First-principles data

formula & system & functional & computed E$_{gap}$ [eV] & experimental value \\
\hline
c-BAs & shear strain of +3.38% between the [110] and [001] directions & DFT-PBEsol & 0.88 & unstrained BAs (cubic (zinc blende), F-43m): band gap = 1.82 eV (single crystal, 300 K, UV-visible absorption) \\